When Sn substituting for Al (next to 8 Al and 4 Mo) in NbMoAl6 (P4/mmm) (1 in 24) is calculated with r2SCAN meta-GGA (remark: doubtful: it includes the strain energy of another functional's geometry), the substitution energy is 1.75 eV.

When HfC (P63/mmc) is calculated with r2SCAN meta-GGA, the average volume per atom is 14.8 Å3/atom.

When the (11$\bar{2}$0) surface of Ga$_{2}$AlN$_{3}$ (P3m1) (6.3 Å film) is calculated with DFT (PBEsol), the mean distance to the closest neighbouring atom is 1.856 angstrom, the slab thickness between the outermost nuclei is 4.859 angstrom and the shortest interatomic distance is 1.796 angstrom.

We ran WC on ordered Sc$_{0.5}$Al$_{0.5}$N (R$\bar{3}$m) and found that its computed E$_{g}$ is 0.72 eV.

When silicon-III is calculated with DFT (PBE), the average volume per atom is 18.5 Å3/atom. In the lab, it shows a volume of 18.26 Å³/atom (diffraction).

We ran DFT (PBEsol) on a Ga$_{\mathrm{Hf}}$ center (site 1 of 2) in FeNiHf$_{2}$O$_{6}$ (R3) (25% Ga) (remark: doubtful) and found that its total magnetic moment per cell is 9 μB.

We ran r2SCAN meta-GGA on the (0 1 0) surface of MgCdHgTe$_{3}$ (Imm2) (4.6 Å film) and found that its EA is 3.68 eV.

We ran DFT (PBEsol) on a neutral Zr vacancy in Al4Zr2C5 (R-3m) (33-atom cell) and found that its density of states N(E) averaged over approximately E$_{F}$ ± 0.4 eV is 0.344 states/eV per atom.

When HfZrI8 (P2) is calculated with HSE06 hybrid DFT (remark: doubtful: it includes the strain energy of another functional's geometry), the formation energy referenced to the P2/c phases of HfI$_{4}$ and ZrI$_{4}$ is -0.207 meV per atom.

When a V$_{\mathrm{Ta}}$[0] center in TiTaSi$_{4}$ (Amm2) (30-atom cell) is calculated with DFT (PBEsol), the mean outward NN displacement Δr around the defect is -0.122 angstrom and the largest displacement magnitude among host-lattice atoms is 0.208 angstrom.

We ran SCAN on Au$_{4}$In$_{3}$Sn (Pmm2) and found that its density of states N(E) averaged over approximately E$_{F}$ ± 0.4 eV is 0.287 states/eV per atom.

We ran AM05 on F at the O position (4-fold site) in tetragonal HfO6RuSr2 (I4/m, tetragonal) (16.7% F substitution) and found that its total magnetic moment per cell is 0.894 μB and its maximum site-projected spin moment is 0.479 μB.

We ran PBE0@PBE on ordered W$_{0.5}$Mo$_{0.5}$S$_{1.5}$Te$_{0.5}$ (Pm) and found that its computed E$_{g}$ is 2.01 eV.

We ran PBE+D4 on the (1 0 1) surface of θ-Al$_{2}$Cu (I4/mcm) (9.4 Å film) (remark: doubtful: it includes the strain energy of another functional's geometry) and found that its specific surface energy is 1.60 J/m².

We ran MACE-MPA-0 (machine-learned potential) on a V$_{\mathrm{O}}$[0] center (site 5 of 6) in ordered In$_{0.5}$Ga$_{1.5}$O$_{3}$ (Cm) (30-atom cell, from the pure elements) and found that its E$_{form}$ is 4.55 eV.

We ran HSE06 hybrid DFT on the (11-20) surface of Zn2STe (P3m1) (4.0 Å film) and found that its IP is 6.47 eV.